formula, space group, system, method, remark, result, measured
silver aluminium telluride, Pm, "Ag-site Cd (site 2 of 4), sublattice concentration 1/8", PET-OMat-S (machine-learned potential), -, substitutional energy -0.4 eV, -
magnesium cobalt sulfide, Fd-3m, "S-site I, sublattice concentration 1/16", rSCAN, doubtful, total magnetization of the cell 0.998 μB, -
La2Pt3AuSi4, C2, "Si-site Al (site 1 of 2), sublattice concentration 1/12", GGA-PBE, -, DOS within ~0.4 eV of EF 0.401 states/eV per atom, -
BiSbS3, Cm, -, HSE06@PBE, -, theoretical energy band gap 1.2 eV, -
In3Al2GaP3As3, Cm, -, GGA-PBEsol, doubtful, static k value 14, -
LaI3, R-3, -, r2SCAN+rVV10, -, cell volume per atom 48 Å³ per atom, -
ferrous oxide, P4_2/mmc, -, revPBE, not the ground state, DOS within ~0.2 eV of EF 0.927 states/eV per atom; spin polarisation of the electronic states near the Fermi level -68.72 %; largest single-site spin moment (m_max) 1.881 μB, "FeO (Fm-3m): ordered moment = 4.03 μB (for Fe, for the composition Fe₀.₉₉O, at 8 K, by neutron diffraction, on a powder)"
Ge2N2O (010), Cmc2_1, 8.8-Å-thick slab, MACE-MPA-0 (machine-learned potential), -, surface energy γ 1.4 J/m2, -